Simulation summary

[DFT-r2SCAN] intermetallic Nb8Ru (space group I4/mmm): volume = 17.4 Å³ per atom
[DFT (LDA)] K4NaLiB2P4 (space group Cm): volume = 23.9 Å³ per atom
[MS2] vacancy-ordered double perovskite Cs2TeCl6: volume = 33.2 Å³ per atom; vs expt.: volume = 31.65 Å³/atom (diffraction)
[GAM] Au4In4Te7Se (space group Cm): volume = 38.7 Å³ per atom
[DFT-r2SCAN] hafnium aluminum gallium nitride (Hf8AlGa3N4) (space group R-3m): volume = 15.4 Å³ per atom
[DFT-PBEsol] intermetallic BaMgAl (space group P4/nmm): volume = 31.2 Å³ per atom
[PET-OMat-S (machine-learned potential)] intermetallic NiCuAl (space group Cmcm): volume = 12.0 Å³ per atom
[r2SCAN+SOC] Nb3In (space group P4/mmm): volume = 18.8 Å³ per atom; vs expt.: Nb3In (Pm-3n): volume = 18.64 Å³/atom (diffraction)
[DFT-PBEsol] intermetallic NbV3Mo2Al2 (space group C2): volume = 14.5 Å³ per atom
[DFT (LDA)] magnesium aluminum selenide (MgAl2Se4) (space group I-42m): volume = 23.9 Å³ per atom
[PET-OMat-S (machine-learned potential)] tantalum niobium tungsten silicide (TaNb2W2Si10) (space group Fmmm): volume = 14.4 Å³ per atom
[DFT-HSE06] magnesium lutetium titanium oxide (MgLu2TiO6) (space group P21/c): volume = 11.0 Å³ per atom
[DFT-r2SCAN] ZrTaNi2Ge4 (space group P4mm): volume = 15.4 Å³ per atom
[DFT-r2SCAN] CsPbIBr2 (space group Pmn21): volume = 41.4 Å³ per atom
[DFT-r2SCAN] intermetallic BaCuGa2 (space group Cmcm): volume = 22.8 Å³ per atom
[DFT-r2SCAN] NaCuC2 (space group P4/mmm): volume = 17.0 Å³ per atom
[DFT-PBEsol] A15 Nb3Pb: volume = 18.6 Å³ per atom; vs expt.: volume = 18.30 Å³/atom (diffraction)
[TM] V2MoGe2 (space group P4/mbm): volume = 14.2 Å³ per atom
[DFT-PBEsol] intermetallic CrRu3 (space group P63/mmc): volume = 12.8 Å³ per atom
[MACE-MPA-0+D3(BJ) (machine-learned potential)] CaInO2Cl (space group C2/m): volume = 18.2 Å³ per atom
[DFT-HSE06] intermetallic Zr3RuLiZn (space group I4/mmm): volume = 18.0 Å³ per atom
[DFT-HSE06] SrZnO2 (space group P3121): volume = 15.3 Å³ per atom; vs expt.: SrZnO2 (Pnma): volume = 13.90 Å³/atom (diffraction)
[PET-MAD-S 1.6 (machine-learned potential)] MgBePo2 (space group P-4m2): volume = 30.6 Å³ per atom
[DFT-PBEsol] intermetallic LaRhPdGa2 (space group P4/nmm): volume = 18.7 Å³ per atom